{"formula": "GeBiTe3", "sg": "P-31m", "xc": "r²SCAN+D3(BJ)", "mean atomic volume [Å^3/atom]": 34.1}
{"formula": "Sr2Au2Sb", "sg": "Immm", "xc": "r²SCAN+SOC", "mean atomic volume [Å^3/atom]": 27.4}
{"formula": "Ag2ZnAsSe4", "sg": "I-4", "xc": "GGA-PBEsol", "mean atomic volume [Å^3/atom]": 24.9}
{"formula": "Ag2AlGaTe4", "sg": "Pc", "xc": "r²SCAN", "mean atomic volume [Å^3/atom]": 31.0}
{"formula": "Ta2TiVFe2", "sg": "C2/m", "xc": "HSE", "mean atomic volume [Å^3/atom]": 14.0}
{"formula": "RbMoPO5Cl", "sg": "P4/nmm", "xc": "GGA-PBEsol", "mean atomic volume [Å^3/atom]": 17.4}
{"formula": "LiRhS2", "sg": "P-3m1", "xc": "HSE12s", "mean atomic volume [Å^3/atom]": 15.5}
{"formula": "Ti4RhPd", "sg": "P4/mmm", "xc": "GGA-PBEsol", "mean atomic volume [Å^3/atom]": 15.2}
{"formula": "Sc4Pt2CuZn", "sg": "R-3m", "xc": "MACE-MPA-0 (machine-learned potential)", "mean atomic volume [Å^3/atom]": 17.9}
{"formula": "ZrSiS4", "sg": "P2/m", "xc": "PET-OMat-S+D3(BJ) (machine-learned potential)", "mean atomic volume [Å^3/atom]": 20.0}
{"formula": "ZnHfN2", "sg": "P3m1", "xc": "PET-OMat-S (machine-learned potential)", "mean atomic volume [Å^3/atom]": 12.3}
{"formula": "Cs2PbF2Cl2", "sg": "I4/mmm", "xc": "GGA-PBEsol", "mean atomic volume [Å^3/atom]": 29.1}
{"formula": "BaSrIrGa", "sg": "Cm", "xc": "HSE", "mean atomic volume [Å^3/atom]": 35.3}
{"formula": "RbClF", "sg": "I4/mmm", "xc": "SevenNet-l3i5 (machine-learned potential)", "mean atomic volume [Å^3/atom]": 26.2}
{"formula": "Ag2HgGeTe4", "sg": "I-42m", "xc": "r²SCAN", "mean atomic volume [Å^3/atom]": 32.3}
{"formula": "SrAs2F8", "sg": "C2/m", "xc": "rev-vdW-DF2", "mean atomic volume [Å^3/atom]": 15.1}
{"formula": "Hf2ZrTiO8", "sg": "Imm2", "xc": "MACE-MPA-0 (machine-learned potential)", "mean atomic volume [Å^3/atom]": 12.4}
{"formula": "Hf2TiVN4", "sg": "R-3m", "xc": "GGA-PBEsol", "mean atomic volume [Å^3/atom]": 10.2}
{"formula": "Ta2PtGe2", "sg": "C2/m", "xc": "vdW-DF3-opt2", "mean atomic volume [Å^3/atom]": 16.6}
{"formula": "RuSb", "sg": "Pnma", "expt.": "volume = 18.15 Å³/atom (diffraction)", "xc": "GGA-PBEsol", "mean atomic volume [Å^3/atom]": 18.1}
{"formula": "Ba3Ga4Si2", "sg": "C2/m", "xc": "PET-OMat-S (machine-learned potential)", "mean atomic volume [Å^3/atom]": 28.1}
{"formula": "Pd3PtNi4Sn8", "sg": "I4mm", "xc": "PET-OMat-S (machine-learned potential)", "mean atomic volume [Å^3/atom]": 18.4}
{"formula": "CaNbRh2", "sg": "P4/mmm", "xc": "GGA-PBEsol", "mean atomic volume [Å^3/atom]": 17.8}
{"formula": "Li2BaGeO4", "sg": "I-42m", "xc": "r²SCAN", "mean atomic volume [Å^3/atom]": 13.0}